First-principles data

crystal	symmetry	case	functional	remark	result	experimental value
CdCu2SiSe2Te2	#5	-	hybrid DFT (HSE06)	-	computed electronic band gap 1.36 eV	-
Zn4MgSe5	#160	-	DFT-PBEsol	-	V/N 23.1 Å³/atom	-
Mg2Ga2S2Se3	P-3m1	-	DD-RSH-CAM	-	computed electronic band gap 2.14 eV	-
SrBa4Te5	#166	-	DFT (r2SCAN)	-	formation enthalpy -2.10 eV per atom	-
WAs2	C2/m	-	CHGNet 0.3.0 (machine-learned potential)	-	lowest ω_opt(Γ) (< 0 if imaginary) 73.08 cm⁻¹	-
ThO2	#225	-2.25% uniaxial deformation along [111], cell otherwise fixed	DFT (r2SCAN)	-	energy relative to the unstrained structure 7.837 meV atom⁻¹; uniaxial stress σ (positive in tension) -7.401 GPa	-
AlGaSSe2	Cc	-	MACE-MPA-0 (machine-learned potential)	-	B0 26 GPa	-
AlIn3P4	#25	-	AM05	-	V/N 24.1 Å³/atom	-
AgCuCdSiSe4	I-4	+2.4% uniaxial strain along [110]	hybrid DFT (HSE06)	-	computed minimum direct band gap 1.290 eV; energy relative to the unstrained structure 2.595 meV atom⁻¹; uniaxial stress σ (positive in tension) 1.432 GPa	-
In3Al2P2Bi3	#160	-	DFT (LDA)	-	average DOS within approximately ±0.2 eV of the Fermi level 0.141 states/eV per atom	-
WNb	#227	-	rSCAN	-	average DOS within approximately ±0.2 eV of the Fermi level 0.642 states/eV per atom; mean Fermi speed 7.381 10⁵ m/s	-
AlMo3Nb2	#166	-	r²SCAN+SOC	-	average DOS within approximately ±0.2 eV of the Fermi level 0.442 states/eV per atom	-
Au2Pt3	#164	-	SevenNet-l3i5 (machine-learned potential)	-	V/N 16.7 Å³/atom	-
In2AlGaPAs3	#25	-	r²SCANh	-	computed minimum direct band gap 1.459 eV	-
Sn4SrSe2S3	#71	using the SrPb4Se2S3 cell parameters	HISS	-	computed minimum direct band gap 0.874 eV	-
ZnAgPd2	#225	at 4 GPa	DFT-PBEsol	without LO-TO splitting	maximum zone-center phonon frequency (no LO-TO splitting) 215 cm⁻¹	-
Zr3RhGa5	P-62m	-	PET-OMat-S (machine-learned potential)	-	single-crystal elastic constant C44 90.15 GPa; Hill-averaged Poisson ratio 0.289; polycrystalline longitudinal sound velocity 5.063 km/s; shear sound speed (polycrystalline) 2.760 km/s; Debye temperature from elastic constants 352.4 K	-
ScI3	R-3	+1.5% biaxial strain in the (0001) plane	rVV10	-	V/N 38.7 Å³/atom	-
PbNiZr2	#11	using the Zr2NiGe cell parameters	DFT (r2SCAN)	-	mean nearest-neighbor separation 2.587 angstrom; mean bond length between the Pb site and its 2 nearest neighbours 2.572 angstrom	-
Ag4HClBr2	#10	-	DFT (r2SCAN)	-	V/N 19.8 Å³/atom	-
Al4SrS7	#15	-1% [010] uniaxial strain	DD-RSH-CAM	-	computed minimum direct band gap 4.778 eV	-
Ir3YB2	#191	-	AM05	doubtful: it includes the strain energy of another functional's geometry	formation enthalpy -0.69 eV per atom	-
Ga2BaSe4	#87	-	DFT (r2SCAN)	doubtful	hole effective mass mh* harmonically averaged over directions 0.826 m_e	-
IrHf7	#139	-	DFT-PBEsol	-	average DOS within approximately ±0.2 eV of the Fermi level 1.230 states/eV per atom; G_Hill 46.57 GPa; Hill-averaged Young's modulus 124.6 GPa; single-crystal elastic constant C11 196.8 GPa; single-crystal elastic constant C12 82.52 GPa; single-crystal elastic constant C13 107.8 GPa	-
NiRuGe2	#225	-	PET-OMat-S (machine-learned potential)	-	lowest ω_opt(Γ) (< 0 if imaginary) 106.7 cm⁻¹	-
K4SSe	#166	-	DFT-PBEsol	without LO-TO splitting	maximum zone-center phonon frequency (no LO-TO splitting) 177 cm⁻¹	-
SnRhBaGe2	#107	-	DFT-PBEsol	-	single-crystal elastic constant C33 135.7 GPa; single-crystal elastic constant C44 38.49 GPa; Drude ħω_p (rms average over x, y and z) 3.956 eV; ab-plane unscreened plasma frequency 3.796 eV; Drude plasma frequency for light polarized along c 4.258 eV; orientation-averaged ρλ product 20.56 10⁻¹⁶ Ω m²	-
PbTe3	#123	-	WC	without LO-TO splitting	maximum zone-center phonon frequency (no LO-TO splitting) 134 cm⁻¹	-
Pb2Ge3C	Cm	at 4 GPa	DFT (LDA)	-	average DOS within approximately ±0.2 eV of the Fermi level 0.127 states/eV per atom	-
BaS3	#63	-	DFT (r2SCAN)	without LO-TO splitting	maximum zone-center phonon frequency (no LO-TO splitting) 488 cm⁻¹	-
Cu2ThK2S4	#12	at 4.5 GPa	DFT-PBEsol	-	lowest ω_opt(Γ) (< 0 if imaginary) 82.09 cm⁻¹	-
AlCu	#123	-	AM05	-	V/N 13.0 Å³/atom	AlCu (C2/m): volume 14.03 Å³/atom (diffraction)